Calculated properties

- epsilon-FeSi, at the r2SCAN+D4 geometry: PBEsol+U (remark: on the structure from r²SCAN+D4) ion-clamped dielectric constant 40.1; vs measured: electronic permittivity = 200 (cubic B20, single crystal, FTIR reflectivity)